First-principles data

According to GFN1-xTB (tight binding), WZ AlAs has a V/N of 21.7 Å3/atom. Experimentally, AlAs (F-43m) has a volume of 22.67 Å³/atom (diffraction). According to SevenNet-l3i5 (machine-learned potential), AgCl8CuY2 in P-4, tetragonal has a V/N of 29.6 Å3/atom. According to DFT (PBE), cubic perovskite CaHfO3 in Pm-3m, cubic (at 3 GPa) has a V/N of 13.8 Å3/atom. According to SevenNet-l3i5 (machine-learned potential), Ca2BiNbO6 in Pmm2 has a V/N of 17.2 Å3/atom. According to DFT (PBE), HfO8Zr3 in Amm2, orthorhombic (+0.75% uniaxial strain along [010]) has a V/N of 11.5 Å3/atom. At the DFT (r2SCAN) level, Si4TiVZr2 in Pmm2, orthorhombic (at 9 GPa) shows a V/N of 15.3 Å3/atom. According to DFT (PBEsol), PtSe2 in Pa-3, cubic (at 3 GPa) has a V/N of 18.9 Å3/atom. Experimentally, PtSe2 (P-3m1) at ambient pressure has a volume of 20.18 Å³/atom (diffraction). At the PET-OMat-S (machine-learned potential) level, AgAlTe2 in P4/mmm (at 1 GPa) shows a V/N of 24.4 Å3/atom. Experiment gives AgAlTe2 (I-42d) at ambient pressure a volume of 29.31 Å³/atom (diffraction). According to SevenNet-0 (machine-learned potential), Al3BIn2N6 in Cm, monoclinic has a V/N of 11.5 Å3/atom. According to GFN1-xTB (tight binding), Co3NiSi4 in P2_1, monoclinic has a V/N of 11.7 Å3/atom. At the DFT (r2SCAN) level, stannite Cu2GeHgS4 in I-42m, tetragonal (+2.25% uniaxial strain along [110]) shows a V/N of 20.1 Å3/atom. As measured, unstrained Cu2GeHgS4 (I-42m) has a volume of 19.84 Å³/atom (diffraction). According to SevenNet-l3i5 (machine-learned potential), PbTi2SnO6 in P4/mmm (at 6 GPa) has a V/N of 12.1 Å3/atom. According to DFT (PBEsol), forsterite (Mg2O4Si) (-4.5% uniaxial strain along [100]) has a V/N of 10.1 Å3/atom. As measured, unstrained Mg2O4Si (Pnma) has a volume of 10.34 Å³/atom (diffraction). According to DFT (r2SCAN), In3N7Sc4 in C2/m, monoclinic (+2% uniaxial strain along [010]) has a V/N of 12.0 Å3/atom. According to r2SCAN+D3(BJ), AsBi2ClSc2 in P3m1, trigonal has a V/N of 26.2 Å3/atom. According to PET-MAD-S 1.6 (machine-learned potential), Ge3Ta5 in I4/mcm, tetragonal (+1.2% biaxial strain in the (001) plane) has a V/N of 16.8 Å3/atom. According to DFT (PBEsol), Al6NbW in P4/mmm, tetragonal (at 8 GPa) has a V/N of 14.5 Å3/atom. At the r2SCAN+D4 level, Cd2SSe in P4/mmm, tetragonal (-1.6% uniaxial strain along [001]) shows a V/N of 21.2 Å3/atom. At the DFT (PBEsol) level, As2GeMg in R-3m, rhombohedral shows a V/N of 19.7 Å3/atom. According to rev-vdW-DF2, CuInSTe in I212121 has a V/N of 26.2 Å3/atom. At the RPBE level, Ba2FeNbO6 in P4/mmm, tetragonal (P4/mmm order with 67% unlike pairs) shows a V/N of 14.2 Å3/atom. At the rVV10 level, Mo in Im-3m shows a V/N of 16.2 Å3/atom. When it is measured, the volume is 15.58 Å³/atom (diffraction). At the DFT (LDA) level, F2GeI2Sn in R-3m, rhombohedral shows a V/N of 23.5 Å3/atom. According to PBE+D3(BJ), MoS3SeW in P3m1, trigonal (-1.5% biaxial strain in the (0001) plane) has a V/N of 17.4 Å3/atom.